crystal	space group	case	theory	result	expt.
MgAg2GeTe4	Ama2	-	PET-MAD-S 1.6+D3(BJ) (machine-learned potential)	incompressibility 44 GPa	-
Hf3S5Te	R3	2D sheet, 2 layers	HSE06@PBE	calculated min. direct gap 2.127 eV	-
VAlTe4	P2/m	-	PBE+D3(BJ)	a 6.115 Å; b lattice parameter 3.649 Å; unit cell dimension c 6.810 Å; ρ_calc 6.431 g/cm^3; average nearest-neighbor distance 2.694 Å; conventional-cell β 91.24 degrees	-
CoNiCu2	I-4m2	-	EAM (force field)	C44 102.9 GPa; Poisson's ratio (Voigt–Reuss–Hill average) 0.298; longitudinal wave velocity of the polycrystalline aggregate 5.145 km s⁻¹; polycrystalline transverse sound velocity 2.760 km s⁻¹; Debye temperature from elastic constants 408.0 K	-
Al3B2P5	Imm2	-	PBE	atomic volume 16.9 Å³ per atom	-
Ga3PAs2	P3m1	(11-20) surface plane, 5.9 Å film	PBE0@PBE	calculated min. direct gap 1.932 eV	-
Al2La2I	P63/mmc	(11-20) surface plane, 6.5 Å film	PBEsol	γ_surf 0.97 J/m^2	-
CaCu5-type Co5Y	-	Zn_Co (6-fold site), 6.67% Zn	PBEsol	DOS near E_F (about ±0.4 eV) 1.333 states/eV per atom; spin polarization around the Fermi energy -61.53 %; net spin magnetisation per cell 17.99 μB; largest local magnetic moment (spin contribution) 1.450 μB	-
Nb2MgO5	Cmcm	(001) surface plane, 14.7 Å film	MACE-MPA-0 (machine-learned potential)	γ_surf 0.64 J/m^2	-
CoVB2	I-4m2	-	PBEsol	a 2.956 Å; unit cell dimension c 15.07 Å; ρ_calc 6.633 g/cm^3; average nearest-neighbor distance 1.958 Å; shortest interatomic contact 1.796 Å	-
MnP2SnS6	C2	sheet, 2 layers	LDA	E_vac − E_CBM 4.74 eV	-
EuSrSi2Ge2	Imm2	-	r²SCAN	spin polarization around the Fermi energy 73.20 %; largest local magnetic moment (spin contribution) 6.455 μB	-
AlBaSi	P-6m2	Sr_Ba, 1 in 8	r²SCAN	a 4.296 Å; unit cell dimension c 5.162 Å; ⟨d⟩ from the doped site to its 12 NNs 3.547 Å; ΔV/V (per-atom volumes) -1.242 %	-
rock-salt NaBr	Fm-3m	(110) surface, 10.6 Å film	PBE+D4	E_vac − E_CBM 2.28 eV	NaBr (Fm-3m): electron affinity 0.4 eV (experimental parameter quoted from the review by Poole et al.)
alpha-GeSe	Pnma	2D sheet, 2 layers	HSE06@PBE	calculated VBM–CBM gap 1.48 eV	GeSe (Pnma): band gap 1.26 eV (nanostructure, 4 layers, diffuse reflectance)
perovskite NiKF3	-	-	revPBE	largest local magnetic moment (spin contribution) 1.593 μB	ordered moment 2.2 μB (perovskite, for Ni)